{"formula": "NiCu4", "sg": "I4/mmm", "xc": "r²SCAN", "volume per atom [A^3/atom]": 11.2}
{"formula": "SiSn", "sg": "P-3m1", "xc": "SG4", "volume per atom [A^3/atom]": 26.7}
{"formula": "Co3Ga", "sg": "Fm-3m", "xc": "PET-OMat-S (machine-learned potential)", "volume per atom [A^3/atom]": 11.5}
{"formula": "HfO2", "sg": "Pbcn", "case": "-1.5% uniaxial strain along [001]", "xc": "SevenNet-0 (machine-learned potential)", "volume per atom [A^3/atom]": 12.3, "experimental value": "unstrained HfO2 (P21/c): volume 11.53 Å³/atom (diffraction)"}
{"formula": "Hg4ZnSe2Te3", "sg": "I-4m2", "case": "-0.5% (001) biaxial strain", "xc": "MACE-MPA-0 (machine-learned potential)", "volume per atom [A^3/atom]": 33.1}
{"formula": "HfPt8 intermetallic", "sg": "I4/mmm", "xc": "r²SCAN", "volume per atom [A^3/atom]": 15.7}
{"formula": "Os4Au5 intermetallic", "sg": "I4/mmm", "xc": "TM", "volume per atom [A^3/atom]": 15.7}
{"formula": "Pt2Cu7 intermetallic", "sg": "P-31m", "xc": "r2SCAN+rVV10", "volume per atom [A^3/atom]": 12.4}
{"formula": "lead tin mercury sulfide Pb2Sn2HgS5", "sg": "Cm", "case": "+1.5% (001) biaxial strain", "xc": "PET-OMat-S (machine-learned potential)", "volume per atom [A^3/atom]": 27.0}
{"formula": "Cd3BeS2Te2", "sg": "Pm", "case": "+0.75% biaxial strain in the (001) plane", "xc": "PET-OMat-S (machine-learned potential)", "volume per atom [A^3/atom]": 27.8}
{"formula": "Na3AlF6 (trisodium hexafluoroaluminate)", "sg": "I4/mmm", "xc": "r²SCAN", "volume per atom [A^3/atom]": 14.1, "experimental value": "Na3AlF6 (P21/c): volume 11.72 Å³/atom (diffraction)"}
{"formula": "Ta2RuCo intermetallic", "sg": "P4/mmm", "case": "pressurized to 4 GPa", "xc": "SevenNet-l3i5 (machine-learned potential)", "volume per atom [A^3/atom]": 14.9}